DFT results

* TiVO<sub>4</sub> (100) (#65), 12.9 Å thick: PBE total magnetic moment per atom 0.17 Bohr magnetons per atom
* In2AsSb (P3m1), (11-20) surface, 8.9 Å film: PBEsol E<sub>vac</sub> − E<sub>CBM</sub> 3.96 eV
* cubic CdSe (#216), Al-on-Cd substitution, 1 of 16 replaced: RPBE (remark: doubtful: it includes the strain energy of another functional's geometry) substitution energy 0.35 eV
* KF, (110)-oriented film, thickness ~11 Å, Na replacing the outermost K atoms: PBEsol E<sub>vac</sub> − E<sub>CBM</sub> 1.54 eV
* Fe<sub>4</sub>Ni (010) (#69), 6.0 Å thick: PBEsol N(E) within ~0.2 eV of E<sub>F</sub> 0.969 states/eV per atom, spin polarisation in the vicinity of the Fermi level -57.70 %, largest on-site spin moment 2.887 μB
* M'-type YTaO<sub>4</sub> (010), 5.5 Å thick: SevenNet-0 (machine-learned potential) surface energy 0.57 J m-2
* Ta<sub>2</sub>C (001) (#227), 6.6 Å thick: r²SCAN electron work function 4.15 eV
* InGaNSb (11-20) (#156), 5.8 Å thick: RPBE+D3 E<sub>vac</sub> − E<sub>CBM</sub> 4.35 eV
* theta-Al<sub>2</sub>O<sub>3</sub> (100), 11.6 Å thick: r²SCAN (remark: doubtful: it includes the strain energy of another functional's geometry) surface energy 0.86 J m-2; vs observed: Al2O3 (phase not stated): mean surface energy = 0.905 J/m² (face)
* RuCuAl (#216): PBEsol mean atomic volume 14.7 Å^3/atom
* WMoSe<sub>4</sub> (#51): HSE06@PBE calculated bandgap energy 1.30 eV; vs observed: Mo0.5W0.5Se2 (monolayer, P63/mmc): optical gap = 1.57 eV (monolayer, 300 K, photoluminescence)
* BaCaAl4 (Pmmm), neutral Al-on-Ca antisite, 24-atom cell: PBE average nearest-neighbor outward relaxation at the defect site 0.242 Å, largest displacement magnitude among host-lattice atoms 0.866 Å
* NbRu<sub>3</sub> (#123), Cu-on-Ru substitution (site 2 of 2), 4.17% Cu doping, -1.6% biaxial strain in the (001) plane: LDA N(E) within ~0.4 eV of E<sub>F</sub> 1.013 states/eV per atom
* Cs<sub>2</sub>SnI<sub>6</sub> double perovskite: PET-OMat-S (machine-learned potential) ΔH<sub>f</sub> -1.06 eV/atom
* Cs<sub>2</sub>RbSn<sub>3</sub>I<sub>9</sub> (#164): r²SCAN m<sub>e</sub>* 0.09 m0
* SnGe4STe4 (Cm): HSE06 calculated width of the largest electronic gap close to E<sub>F</sub> 0.632 eV, calculated occupied-unoccupied gap 0.632 eV
* Zn<sub>3</sub>S<sub>2</sub>Se (#160): PBE0@PBE calculated width of the largest electronic gap close to E<sub>F</sub> 3.498 eV, calculated occupied-unoccupied gap 3.498 eV
* Mo<sub>2</sub>S<sub>3</sub>Se (#8), 2D form, 1-layer slab: vdW-DF (remark: doubtful) ionization potential 5.72 eV
* zincblende CdS: Stillinger-Weber (force field) mean atomic volume 24.8 Å^3/atom; vs observed: volume = 24.81 Å³/atom (diffraction)
* RuCuAl<sub>4</sub> (100) (#97), 9.0 Å thick: PBE surface energy 1.60 J m-2
* CuAu-ordered Ga<sub>2</sub>SbAs (#115): LDA elastic-constant Debye temperature T<sub>D</sub> 292.7 K
* Mn<sub>3</sub>Co<sub>3</sub>SO<sub>5</sub> (#157): r²SCAN (remark: not the ground state; doubtful: it includes the strain energy of another functional's geometry) ΔH<sub>f</sub> -1.05 eV/atom
* Ge<sub>2</sub>Sn<sub>4</sub>S<sub>3</sub>Se<sub>3</sub> (#10): PBE mean atomic volume 25.4 Å^3/atom
* B4 MgO (10-10), 5.7 Å thick: MS2 E<sub>vac</sub> − E<sub>CBM</sub> 2.45 eV; vs observed: MgO (Fm-3m): electron affinity = 1 eV